Crystal; Symmetry; Case; measured; Method; Remark; Result
Pd₄Cu₂InSn; Cmmm; -; -; DFT (PBEsol); -; compression modulus 166 GPa
LaCo₂In₂B; P4/mmm; -; -; DFT-LDA; -; "N(E) within ~0.2 eV of E_F 0.686 states/eV per atom; spin polarization near the Fermi level 12.17 %; largest local spin magnetic moment μ_spin 0.653 μ_B"
Ti₂Ge; I4/mmm; -; -; BEEF-vdW; -; calculated E_gap 0.00 eV
Au₃CoNi₂O₆; C2/m; -; -; r2SCAN+rVV10; not the ground state; mean atomic volume 11.1 Å³ per atom
β-GaS; P63/mmc; +3.38% shear strain between [1-100] and [11-20]; -; DFT-LDA; -; lowest zone-centre optic mode frequency (negative when imaginary) 23.40 cm⁻¹
Hg₃BeSeTe₃; Pmm2; -; -; r2SCAN+SOC; -; mean atomic volume 30.1 Å³ per atom
Al₂N; R3̄m; -; -; HSEsol; -; N(E) within ~0.2 eV of E_F 0.144 states/eV per atom
HfIn2Tl; I-4m2; -; -; r2SCAN meta-GGA; -; heat of formation -0.01 eV atom⁻¹
In₅GaAs₆; P4̄m2; on the lattice of In5GaP6; -; r2SCAN meta-GGA; -; "mean nearest-neighbour distance 2.515 Å; ⟨d_NN⟩ (As site, 4-fold coordination) 2.526 Å"
PNO₂F₆; Cmmm; -; -; rVV10; -; lowest zone-centre optic mode frequency (negative when imaginary) 18.40 cm⁻¹
CsClF₂; C2/m; -; -; HSE06+BSE; -; electron–hole binding energy of the lowest direct excitonic state 4.860 eV
cassiterite (SnO₂); -; -0.75% biaxial strain in the (100) plane; "unstrained SnO2 (P42/mnm): thermal conductivity = 30.3 W/(m K) (ceramic, 311 K, 98% SnO2, bulk density 6.62 g/cm3), thermal conductivity = 98 W/(m K) (along c, 300 K); unstrained SnO2 (rutile, P42/mnm): thermal conductivity = 55 W/(m K) (in the basal plane)"; DFT (PBEsol); -; "lowest zone-centre optic mode frequency (negative when imaginary) 99.24 cm⁻¹; Tr(κ_L)/3 at 300 K 38.64 W/mK; phonon thermal conductivity perpendicular to the c-axis at 300 K 32.18 W/mK; lattice thermal conductivity κ_L along c at 300 K 51.56 W/mK; average κ_L at 300 K (isotopically pure) 40.75 W/mK"